We ran SevenNet-0 (machine-learned potential) on MoAl₄ [I4/m] (remark: doubtful: it relaxed to a cell whose proportions differ from the given one's by over 8%) and found that its bulk modulus B_0 is 114 GPa.

We ran LDA on a neutral Ag vacancy in PdAg2F5 [P-1] (32-atom cell, from the pure elements) (remark: doubtful: it includes the strain energy of another functional's geometry) and found that its formation energy is 0.36 eV.

When HfSn₃S₃Se₅ [P3m1] is calculated with r2SCAN+rVV10, the calculated largest spacing between adjacent energy levels near the Fermi level is 0.766 eV and the calculated occupied-unoccupied gap is 0.766 eV.

We ran r2SCAN on tellurium-site iodine (site 1 of 2) in Hg₅S₂Te₃ [F222] (1 in 9) and found that its unit-cell edge length a is 6.361 Å, its unit-cell edge length b is 6.365 Å, its c-axis lattice parameter is 31.68 Å, its avg. dopant–NN distance (4 neighbors) is 3.143 Å and its change in cell volume per atom is 1.754 %.

We ran r2SCAN+D3(BJ)+SOC on iridium-site zirconium in A15 Ti₃Ir [Pm-3n] (1 in 8) and found that its ΔE_sub is 3.58 eV.

When RuCrO₄(010) [Cmmm] (9.6 Å film) is calculated with PBEsol (remark: doubtful), the surface energy per unit area is 0.99 J/m².

We ran r2SCAN on CoSeS(001) [P2₁3] (8.3 Å film) and found that its surface energy per unit area is 0.42 J/m².

When the (110) surface of ZrPd4Zn5 [P4/mmm] (6.5 Å film) is calculated with HSE06, the calculated band gap is 0.00 eV.

We ran HSE06 on YCu₂Si₂ [I4/mmm] and found that its calculated band gap is 0.00 eV.

We ran r2SCAN on a neutral Sb-on-P antisite in GaAl2PSb2 [Cm] (30-atom cell, from the pure elements) and found that its formation energy is 0.71 eV.

We ran HSE06 on orthorhombic yttrium orthoaluminate and found that its volume per atom is 10.1 A^3/atom. Experimentally, YAlO3 (P63/mmc) has a volume of 12.34 Å³/atom (diffraction).

We ran HISS on niobium-site indium in NbAu₂ [P6/mmm] (1 in 9) and found that its density of states within about 0.4 eV of the Fermi energy is 0.322 states/eV per atom.

We ran HSE06+D3 on an isolated sheet of Mo₄S₅Se₂Te [Pm] (3 layers) and found that its cleaving energy is 0.39 J/m².

When oxygen-site fluorine (site 3 of 6) in ZnIn₂VO₆ [P1] (1 in 18) is calculated with HSE06, the change in cell volume per atom is 1.109 %.

We ran r2SCAN+rVV10 on ZrCoC [P-62m] and found that its density of states within about 0.4 eV of the Fermi energy is 0.344 states/eV per atom, its spin polarization ratio near the Fermi energy is -32.37 % and its highest spin moment of any atom is 1.229 μB.

When TiIr₂RhAl₄(11-20) [R-3m] (4.3 Å film) is calculated with PBEsol (remark: not the ground state), the surface energy per unit area is 1.77 J/m².